{"formula": "MnNa2NiO4", "sg": "I-4m2, no. 119", "case": "-0.8% biaxial strain in the (100) plane", "xc": "PBEsol", "c-axis lattice parameter [Å]": 8.453, "D_calc [g/cm^3]": 4.794, "average distance from each atom to its closest neighbor [Å]": 1.926, "shortest Ni–X distance (X in the first shell) [Å]": 1.861, "largest Ni–ligand distance in the first coordination shell [Å]": 1.867, "out-of-plane strain normal to (100) [%]": 0.513}
{"formula": "AlAsGaSb", "sg": "R3m, no. 160", "case": "-1% biaxial strain in the (10-10) plane", "xc": "PBEsol", "c-axis lattice parameter [Å]": 20.30, "D_calc [g/cm^3]": 4.792, "average distance from each atom to its closest neighbor [Å]": 2.501, "shortest As–X distance (X in the first shell) [Å]": 2.458, "largest As–ligand distance in the first coordination shell [Å]": 2.517, "out-of-plane strain normal to (10-10) [%]": 0.664}
{"formula": "Cl5Li2Lu", "sg": "I4/m, no. 87", "case": "-1.5% uniaxial strain along [110]", "xc": "LDA", "c-axis lattice parameter [Å]": 5.237, "D_calc [g/cm^3]": 3.597, "average distance from each atom to its closest neighbor [Å]": 2.346, "shortest Cl–X distance (X in the first shell) [Å]": 2.270, "largest Cl–ligand distance in the first coordination shell [Å]": 2.618, "average Poisson strain [%]": 0.418}
{"formula": "Co2InZr2", "sg": "P4/mbm, no. 127", "case": "-3% uniaxial strain along [100]", "xc": "PBEsol", "c-axis lattice parameter [Å]": 3.303, "D_calc [g/cm^3]": 8.464, "average distance from each atom to its closest neighbor [Å]": 2.602, "shortest Zr–X distance (X in the first shell) [Å]": 2.617, "largest Zr–ligand distance in the first coordination shell [Å]": 2.721, "average Poisson strain [%]": 1.153, "measured": "unstrained Co2InZr2 (P4/mbm): a = 7.205, c = 3.316 Å (powder, X-ray diffraction)"}
{"formula": "γ-CuTi", "sg": "P4/nmm, no. 129", "case": "+1.6% uniaxial strain along [100]", "xc": "PBE", "c-axis lattice parameter [Å]": 5.891, "D_calc [g/cm^3]": 6.359, "average distance from each atom to its closest neighbor [Å]": 2.614, "shortest Ti–X distance (X in the first shell) [Å]": 2.649, "largest Ti–ligand distance in the first coordination shell [Å]": 3.177, "average Poisson strain [%]": -0.564, "measured": "unstrained CuTi (amorphous): density = 6.25 g/cm³; unstrained CuTi (γ, B11, P4/nmm): a = 3.11, c = 5.89 Å"}
{"formula": "rutile GeO2", "sg": "P4_2/mnm, no. 136", "case": "+1% uniaxial strain along [100]", "xc": "PBEsol", "c-axis lattice parameter [Å]": 2.882, "D_calc [g/cm^3]": 6.123, "average distance from each atom to its closest neighbor [Å]": 1.885, "shortest O–X distance (X in the first shell) [Å]": 1.885, "largest O–ligand distance in the first coordination shell [Å]": 1.923, "average Poisson strain [%]": -0.325, "measured": "unstrained GeO2 (P42/mnm): a = 4.395, c = 2.86 Å (X-ray diffraction); unstrained GeO2 (tetragonal, P42/mnm): density = 6.24 g/cm³"}
{"formula": "Ge2Ta", "sg": "P6_222, no. 180", "case": "-1.5% biaxial strain in the (10-10) plane", "xc": "r2SCAN", "c-axis lattice parameter [Å]": 6.641, "D_calc [g/cm^3]": 11.51, "average distance from each atom to its closest neighbor [Å]": 2.626, "shortest Ta–X distance (X in the first shell) [Å]": 2.639, "largest Ta–ligand distance in the first coordination shell [Å]": 2.928, "out-of-plane strain normal to (10-10) [%]": 0.806, "measured": "unstrained Ge2Ta (C40, P6222): a = 4.96, c = 6.75 Å; unstrained Ge2Ta (CrSi2 type, P6222): density = 11.28 g/cm³ (pycnometric)"}
{"formula": "LaRh3", "sg": "R-3m, no. 166", "case": "-1% uniaxial strain along [11-20]", "xc": "PBEsol", "c-axis lattice parameter [Å]": 26.32, "D_calc [g/cm^3]": 10.57, "average distance from each atom to its closest neighbor [Å]": 2.712, "shortest Rh–X distance (X in the first shell) [Å]": 2.605, "largest Rh–ligand distance in the first coordination shell [Å]": 2.744, "average Poisson strain [%]": 0.417, "measured": "unstrained LaRh3 (PuNi3 type, high-temperature form, R-3m): a = 5.326, c = 26.46 Å (X-ray diffraction)"}
{"formula": "ordered Mn3Sn0.5Ge0.5", "sg": "P4/mmm, no. 123", "case": "+0.5% uniaxial strain along [100]", "xc": "PBE", "remark": "not the ground state", "c-axis lattice parameter [Å]": 3.567, "D_calc [g/cm^3]": 8.146, "average distance from each atom to its closest neighbor [Å]": 2.595, "shortest Sn–X distance (X in the first shell) [Å]": 2.694, "largest Sn–ligand distance in the first coordination shell [Å]": 2.734, "average Poisson strain [%]": -0.164}
{"formula": "Ga3InS2Se2", "sg": "P3m1, no. 156", "case": "+2.4% biaxial strain in the (10-10) plane", "xc": "PBE+D3(BJ)", "c-axis lattice parameter [Å]": 16.27, "D_calc [g/cm^3]": 4.514, "average distance from each atom to its closest neighbor [Å]": 2.454, "shortest S–X distance (X in the first shell) [Å]": 2.386, "largest S–ligand distance in the first coordination shell [Å]": 2.517, "out-of-plane strain normal to (10-10) [%]": -0.867}
{"formula": "BAs", "sg": "P63/mmc", "xc": "rev-vdW-DF2", "remark": "doubtful", "c-axis lattice parameter [Å]": 7.325}
{"formula": "ZrSi", "sg": "P63/mmc", "case": "-1.6% biaxial strain in the (0001) plane", "xc": "PBEsol", "c-axis lattice parameter [Å]": 6.900, "D_calc [g/cm^3]": 5.030, "average distance from each atom to its closest neighbor [Å]": 2.715, "shortest Si–X distance (X in the first shell) [Å]": 2.715, "largest Si–ligand distance in the first coordination shell [Å]": 2.715, "out-of-plane strain normal to (0001) [%]": 1.436, "measured": "unstrained ZrSi (FeB type, Pnma): density = 5.66 g/cm³"}